Compound, Symmetry, System, Method, Remark, Result, experimental value
Hf₃S₅Te, -, "neutral V(Hf) (6-fold site) in a sheet, cell size N_atoms = 27", HSE06, -, theoretical widest gap near the Fermi level 1.544 eV; theoretical gap between filled and empty levels 1.544 eV, -
(11-20) Ge₃C surface, P3m1, film 3.6 angstroms in thickness, PET-OMat-S (machine-learned potential), -, surface energy 0.30 J/m2, -
wolframite-type WNiO₄, -, "Ga(Ni), sublattice concentration 1/4", rSCAN, -, net spin moment of the cell 5 μB; largest spin moment on one atom 1.571 μB, -
InAl₃, Pm-3m, -, PBE, -, bulk modulus 58 GPa, -
VTiSi₂, Immm, -, PBEsol, -, volume 13.5 Å³/atom, -
paraguanajuatite (Bi₂Se₃), -, "two-dimensional crystal, 1L", LDA, -, cleavage energy 0.33 J/m2, -
(010) Sn₂Sb₂Se₅ surface, Cm, film 5.9 angstroms in thickness, PBE, -, theoretical band gap 1.15 eV, -
AuCu3Sn4, C2, "neutral Cu vacancy (site 2 of 3), 32-atom cell", LDA, -, mean outward shift of the defect site's first shell of neighbours -0.071 Å; largest shift of a host atom 0.158 Å, -
ZnGeN₂, R3m, "Ag(Zn), sublattice concentration 1/7", PBEsol, "doubtful: the moment doesn't fit the electron count, so bands are partly filled on this k-mesh", theoretical gap between filled and empty levels 0.000 eV, -
BiMg₃Li₄, Im-3m, -, r2SCAN, -, density of states within about 0.4 eV of the Fermi level 0.302 states/eV per atom; shear modulus (Hill average) 20.73 GPa; Young's modulus (Hill average) 50.38 GPa; Poisson's ratio (Hill average) 0.215; longitudinal speed of sound in a polycrystal 4.244 km/s; transverse speed of sound in a polycrystal 2.557 km/s, -
NaLuSSe, I4₁md, "neutral Na(Lu), 32-atom supercell, referenced to the pure elements", MACE-MPA-0 (machine-learned potential), -, formation energy 3.38 eV, -
(110) cubic AlN surface, F-43m, film 10.8 angstroms in thickness, HSE06@PBE, -, ionization energy 6.54 eV, "AlN (P63mc): ionisation energy 9.5 eV (air-exposed epitaxial film, unchanged after sputter and anneal, synchrotron ARUPS)"
MoO₃, P6/mmm, -, MACE-MPA-0 (machine-learned potential), -, volume 15.6 Å³/atom, MoO3 (Pnma): volume 12.69 Å³/atom (diffraction)
(110) PtHfS₂Se₂ surface, Imm2, film 15.8 angstroms in thickness, BLYP, -, electron affinity 5.09 eV, -
Ge₂SSe, P2₁/m, "two-dimensional crystal, layer count 2", rev-vdW-DF2, -, mean distance to the nearest neighbour 2.481 Å; height between the outermost atoms 7.814 Å; mean spacing of the layers 5.258 Å, -
CdS, I4/mmm, "In(Cd), +3% (001) epitaxial strain, dopant fraction 1/16", WC, doubtful: it includes the strain energy of another functional's geometry, substitution energy -0.30 eV, -
TiZrSrBaO₆, Pmmm, -, rigid-ion Morse (force field), -, volume 13.5 Å³/atom, -
(110) ZnMn surface, Pm-3m, film 8.3 angstroms in thickness, PBE, doubtful: it includes the strain energy of another functional's geometry, surface energy 1.49 J/m2, -
(110) B1 PbTe surface, -, film 9.2 angstroms in thickness, vdW-DF2, doubtful: it includes the strain energy of another functional's geometry, surface energy 0.23 J/m2, -
(010) TiHfN₂ surface, C2/m, film 13.9 angstroms in thickness, PBEsol, -, work function 3.16 eV, -
(110) 3C-SiC surface, -, "film thickness: 4.6 Å, termination: H", PBE+D3(BJ), -, ionization energy 5.24 eV, -
SnGeSi₂O₈, Immm, "Ta(Sn), sublattice concentration 1/4", PBEsol, -, net spin moment of the cell 0.924 μB; largest spin moment on one atom 0.580 μB, -
IrGe, Pnma, -, r2SCAN, -, density of states within about 0.2 eV of the Fermi level 0.521 states/eV per atom, -
Co₅Ir₅Ru₂, P3m1, -, r2SCAN, -, density of states within about 0.4 eV of the Fermi level 0.984 states/eV per atom; spin polarisation near the Fermi level -6.97 %; largest spin moment on one atom 2.087 μB, -
(110) beta-AlCo surface, -, film 7.9 angstroms in thickness, PET-OMat-S (machine-learned potential), -, surface energy 2.10 J/m2, -
IrTaTe₄, -, two-dimensional crystal, optB88-vdW, -, theoretical gap between filled and empty levels 0.043 eV, -
Al₆NbTi, Cmmm, "vanadium at the Nb position, sublattice concentration 1/4", PBE, -, density of states within about 0.4 eV of the Fermi level 0.343 states/eV per atom, -
SnPbZrTiO6, Pmm2, -, HSE03, doubtful: it includes the strain energy of another functional's geometry, energy of mixing from Pb2ZrTiO6 and Sn2ZrTiO6 in the P4mm structure -0.998 meV/atom, -
monoclinic GeP, -, "two-dimensional crystal, 1L", PBE0@PBE, -, ionization energy 6.36 eV, -
Ru₂NbTa, P4/mmm, -, r²SCAN+rVV10, doubtful: it includes the strain energy of another functional's geometry, formation energy -0.31 eV/atom, -
Si₅Ge₃, P-43m, -, PBE, -, shear modulus (Hill average) 58.94 GPa; Young's modulus (Hill average) 141.1 GPa; energy of mixing from Si and Ge in the Fd-3m structure 22.46 meV/atom; Poisson's ratio (Hill average) 0.197; Vickers hardness (empirical estimate) 8.899 GPa; longitudinal speed of sound in a polycrystal 6.739 km/s, -
Mn5Si3-type Ta₅Si₃, -, "neutral Cᵢ, in the tantalum-rich limit, using a cell of 32 atoms", MACE-MPA-0 (machine-learned potential), -, formation energy -1.71 eV, -